First-principles data

Within SCC-DFTB (tight binding), a neutral monovacancy (V(Si)) (site 3 of 4) in silicon (#12) (periodic cell with 48 atoms) is found to have a net spin magnetization integrated over the cell of 0.000 μ_B and a maximum spin magnetic moment on a single atom of 0.000 μ_B. Within DFT (PBEsol), the neutral C vacancy (V(C)) (site 3 of 3) in C6Si5Sn (#157) (periodic cell with 36 atoms) (remark: doubtful) is found to have a computed largest eigenvalue gap in the neighborhood of the Fermi level of 1.167 eV. Within PET-MAD-S 1.6 (machine-learned potential), the (010) surface of monoclinic HfO2 (P21/c) (7.7 Å film) is found to have a surface energy γ of 2.81 J/m^2. Within revTPSS, Al2AsInP2 (#156) is found to have a hole effective mass mh* harmonically averaged over directions of 0.242 m₀. Within r2SCAN meta-GGA, As2CaCo2 (#139) is found to have a DOS within ~0.4 eV of EF of 0.510 states/eV per atom, a spin polarization near EF of 5.14 % and a maximum spin magnetic moment on a single atom of 0.850 μ_B. When it is measured, the ordered moment is 0.37 μB (for Co, 10 K, saturation magnetisation). Within DFT (PBEsol), a P substitutional on N (P(N)) (next to 2 Nb and 3 Ta) in N2NbTa (#174) (substitution level 1/18) is found to have a DOS within ~0.4 eV of EF of 0.149 states/eV per atom. Within DFT (PBEsol), RuNiAl2 (P4/mmm) is found to have a DOS within ~0.2 eV of EF of 0.346 states/eV per atom and an average vF of 5.357 10⁵ m/s. CdMg5S2Se4 (#8) was studied in MACE-MPA-0 (machine-learned potential), where its formation energy equals -1.20 eV atom⁻¹. A (110) slab of strontium hexaboride (#221) (14.7-Å-thick slab) was studied in DFT-LDA, where its workfunction equals 5.14 eV. When SrB6 (Pm-3m) is measured, the work function is 2.67 eV (thermionic emitter). A (110) slab of CoCu2 (#225) (9.8-Å-thick slab) was studied in DFT (PBE), where its mean nearest-neighbour (NN) spacing equals 2.372 Å, its z_max − z_min of the slab's atomic positions equals 8.153 Å and its shortest nearest-neighbor distance equals 2.348 Å. A two-dimensional crystal of CdI2-type tin(IV) selenide (3-layer stack) was studied in DFT-LDA, where its valence band maximum below the vacuum level equals 5.94 eV. diamond (carbon) was studied in DFT (PBEsol), where its computed band gap equals 4.00 eV. Experiment gives it a band gap of 5.4 eV (diamond, 300 K). The neutral Al vacancy (V(Al)) (site 2 of 2) in AlGa2P3 (#156) (periodic cell with 48 atoms) was studied in DFT (PBEsol), where its average outward breathing displacement of the defect's nearest neighbours equals -0.129 Å and its maximum host-atom displacement equals 0.146 Å. The (100) surface of TaNO (C2/m) (6.2 Å film) was studied in RPBE, where its electron affinity (EA) equals 4.97 eV. The neutral Pd vacancy (V(Pd)) in AuPd (#166) (+0.75% equibiaxial strain in (0001) ∥ cubic {111}, supercell size: 32 atoms, μ at the Pd-rich limit) was studied in DFT (PBEsol) (remark: doubtful), where its energy of formation equals 1.41 eV. Au3Bi (#59) was studied in DFT (PBE), where its V/N equals 21.5 A^3/atom. A (010) slab of PbS2Sn (#38) (4.1-Å-thick slab) was studied in HSE06@PBE, where its computed band gap equals 2.07 eV. When bulk PbS2Sn (Pnma) is measured, the optical gap is 1.05 eV. A sheet of Sn3Se5S (R3) (2 layers) was studied in HSE06@PBE (remark: doubtful), where its valence band maximum below the vacuum level equals 6.57 eV. MoO12Re3 (#123) was studied in AM05, where its DOS within ~0.4 eV of EF equals 0.203 states/eV per atom. In3AsSb2 (P-3m1) was studied in r2SCAN+rVV10, where its DOS within ~0.4 eV of EF equals 0.473 states/eV per atom. A two-dimensional crystal of AlGaSSe was studied in DFT (PBE), where its mean in-plane stiffness (2D Young's modulus) equals 70.15 N/m. Within DFT (PBE), a (11-20) film of Sb (about 9 Å thick, with Bi for the outermost Sb) is found to have a workfunction of 3.85 eV. The (10-10) surface of Mg6S3Te2Se (P31m) (19.2 Å film) was studied in HSE06@PBE, where its valence band maximum below the vacuum level equals 6.40 eV. The (10-10) surface of hcp Cd (P63/mmc) (7.6 Å film) was studied in RPBE+D3 (remark: doubtful: it includes the strain energy of another functional's geometry), where its surface energy γ equals 0.49 J/m^2. In the lab, Cd (phase not stated) shows a mean surface energy of 0.67 J/m² (573 K).